Computed values

Formula; Space group; experimental value; Method; Remark; B0 [GPa]
Ti₂AlN MAX phase; -; bulk modulus 169 GPa (MAX phase); optB88-vdW; -; 156
Y₃Fe₅O₁₂ garnet; -; bulk modulus 163.97 GPa (garnet, cubic, 293 K, adiabatic, from single-crystal elastic constants, ultrasonic pulse); revPBE+D3; -; 148
chalcopyrite ZnSnAs2; I-42d; -; vdW-DF2; -; 41
perovskite CaSnO₃; -; bulk modulus 163 GPa (high-pressure diffraction); MS2; -; 152
strontianite (SrCO₃); -; bulk modulus 59 GPa (strontianite (aragonite type), single crystal, 298 K, adiabatic, from single-crystal stiffnesses, Brillouin spectroscopy); revPBE+D3; -; 58
C-type Lu₂O₃; -; bulk modulus 144 GPa (powder, equation of state); DFT (r2SCAN); -; 163
scheelite-type PbWO₄; I4₁/a, tetragonal; bulk modulus 64 GPa (single crystal, high-pressure single-crystal X-ray diffraction); revTPSS; -; 71
rock-salt PbSe; Fm-3m; bulk modulus 47.9 GPa (rock salt, 298 K, high-pressure neutron powder diffraction); BEEF-vdW; -; 44
orthorhombic BeSiN2; Pna21; -; HSEsol; -; 245
rock-salt TiN; Fm-3m; bulk modulus 292 GPa; revTPSS; -; 292
rock salt YbS; Fm3̄m, cubic; bulk modulus 72 GPa (298 K); MS2; -; 76
Fe₇C₃; Pnma, orthorhombic; Fe7C3 (hexagonal, ferromagnetic, P63mc): bulk modulus 201 GPa (300 K, powder XRD in diamond-anvil cell and multi-anvil press); hybrid DFT (HSE06); it relaxed far from the starting structure; 145
Ta; Im-3m; bulk modulus 196.3 GPa; B3LYP; -; 200
half-Heusler TiCoSb; -; -; RPBE; -; 132
α-NbO₂; I4₁/a, tetragonal; bulk modulus 235.8 GPa (tetragonal, 298 K, adiabatic, Hill average from single-crystal constants, ultrasonic pulse); r²SCANh; -; 245
zinc blende InP; -; bulk modulus 71 GPa (from measured elastic constants); B3LYP; -; 60